| Formula | Space group | Case | experimental value | Functional | Result |
|---|---|---|---|---|---|
| orthorhombic SnHfO₄ | Cmmm | (1 1 0) face | - | r2SCAN | surface formation energy 1.4 J m⁻² |
| orthorhombic VAgK₂S₄ | Fddd | - | volume = 26.18 Å³/atom (diffraction) | r2SCAN | atomic volume 26 Å3/atom |
| Pt3SnBi5 | P31m | - | - | r2SCAN | theoretical density 12.36 g/cc; E_compound − E_competing phases 81 meV per atom; crystal binding energy relative to isolated atoms 3.76 eV per atom; density of states at the Fermi level 0.41 per eV per atom |
| tetragonal Sc₄GeSe₃ | I4/mmm | (1 0 0) face | - | r2SCAN | surface formation energy 0.6 J m⁻² |